First-principles data

Q: What does DFT (r2SCAN) give for Ti₂NbCo (P4/mmm)?
A: The V/N is 15 Å³/atom.

Q: What does DFT (r2SCAN) give for LaNpN₃ (Imma)?
A: The V/N is 15 Å³/atom.

Task: estimate the DFT (r2SCAN) result for Pd6In2H (Fm-3m).
Answer: V/N 14 Å³/atom

Q: What does DFT (r2SCAN) give for Rb3CmSb2O6 (P-3m1)?
A: The V/N is 21 Å³/atom.

Task: estimate the DFT (r2SCAN) result for Ta3Nb2V (C2/m).
Answer: V/N 17 Å³/atom

Q: What does DFT (r2SCAN) give for YFe₆In₆ (Immm)?
A: The V/N is 18 Å³/atom.

Q: What does r2SCAN+rVV10 give for BiBr₁₁ (P1̄)?
A: The V/N is 36 Å³/atom.

Task: estimate the r2SCAN+rVV10 result for CdPaI₂F₆ (Cmmm).
Answer: V/N 23 Å³/atom

In the lab, CaSi2 (P-3m1) shows a volume of 22.25 Å³/atom (diffraction).
Q: What does DFT (r2SCAN) give for CaSi2 (P63mc)?
A: The V/N is 22 Å³/atom.

Q: What does DFT (r2SCAN) give for YMg₂Cu₂ (I4/mmm)?
A: The V/N is 19 Å³/atom.

Q: What does DFT (r2SCAN) give for Ba5In4 (C2/m)?
A: The V/N is 42 Å³/atom.

Q: What does r2SCAN+rVV10 give for C₁₂H₂₄CdN₁₀O₁₀ (P1̄)?
A: The V/N is 9 Å³/atom.

Q: What does r2SCAN+rVV10 give for Sr3Pt2Sb3 (Cmcm)?
A: The V/N is 26 Å³/atom.

Q: What does DFT (r2SCAN) give for NiPd5Zn2 (Pbam)?
A: The V/N is 14 Å³/atom.

Task: estimate the DFT (r2SCAN) result for Na2CrHfS4 (P2/m).
Answer: V/N 20 Å³/atom

Q: What does r2SCAN+rVV10 give for PuI₂F (R3m)?
A: The V/N is 30 Å³/atom.